First-principles data

| Compound | Space group | Case | observed | Method | Volume [Å³ per atom] |
|---|---|---|---|---|---|
| lithia (Li2O) | Fm-3m, No. 225 | biaxially strained by -4.5% in the (110) plane | unstrained Li2O (Fm-3m): volume 8.26 Å³/atom (diffraction) | WC | 7.7 |